Computed values

| crystal | symmetry | case | observed | theory | remark | result |
|---|---|---|---|---|---|---|
| sphalerite-type CdSe | - | - | CdSe (F-43m): Young's modulus = 53 GPa (film, on GaSb (211)B substrate, nanoindentation); CdSe (P63mc): shear modulus = 15.3 GPa, Poisson's ratio = 0.37 | PBE+D3 | - | G (polycrystalline average) 13.8 GPa; E (polycrystalline average) 38.0 GPa; Poisson's ratio of a randomly oriented polycrystal 0.374; single-crystal elastic constant C11 60.2 GPa; single-crystal elastic constant C12 45.1 GPa; single-crystal elastic constant C13 45.1 GPa |
| rock-salt KBr | Fm-3m | - | zone-centre LO phonon = 163 cm⁻¹ (rock-salt, neutron scattering) | r²SCAN0 | - | ω$_{max}$(Γ) with LO-TO splitting 164 cm^-1; zone-centre longitudinal optic mode frequency 164 cm^-1 |
| Rb3Ti3O(PO4)3(P2O7) | Pca21 | - | - | GGA-PBEsol | - | enthalpy of formation -2.62 eV per atom |
| alpha-SrAl$_{2}$O$_{4}$ | - | - | volume = 13.71 Å³/atom (diffraction) | GGA-PBE | - | mean atomic volume 14.2 Å3/atom |
| KNb3O8 | Cmcm | - | volume = 14.91 Å³/atom (diffraction) | vdW-DF3-opt2 | - | mean atomic volume 15.1 Å3/atom |
| Cd2Re2O7 | Fd-3m | - | - | B3LYP | - | site-resolved spin magnetic moment of Re 0.78 μ_B |
| OsO$_{4}$ | C2/c, monoclinic | - | OsO4 (C2): volume = 16.43 Å³/atom (diffraction) | LAK | - | mean atomic volume 15.0 Å3/atom |
| Cu$_{3}$PS$_{4}$ | Pmn2$_{1}$, orthorhombic | - | - | GGA-PBEsol | - | enthalpy of formation -0.32 eV per atom |
| defect chalcopyrite HgGa$_{2}$S$_{4}$ | - | - | a = 5.507, c = 10.23 Å (defect chalcopyrite, 298 K) | r²SCAN | - | lattice parameter a 5.590 Å; lattice constant c 10.262 Å |
| PtAs2 | Pa-3 | on the r2SCAN structure | band gap = 0.8 eV (polycrystal, thermal gap, approximate, sintered sample, from 700-1000 K data, resistivity vs temperature) | DD-r²SCANH | without spin–orbit coupling, which may invert its bands | calculated bandgap energy 0.50 eV |
| alpha-Al2O3 | R-3c | - | band gap = 8.7 eV (α, single crystal) | PBE0 | - | calculated bandgap energy 8.91 eV |
| A15 Mo$_{3}$Si | Pm$\bar{3}$n, cubic | - | formation enthalpy = -125.2 kJ/mol (single crystal, 298 K) | BLYP | - | enthalpy of formation -0.15 eV per atom |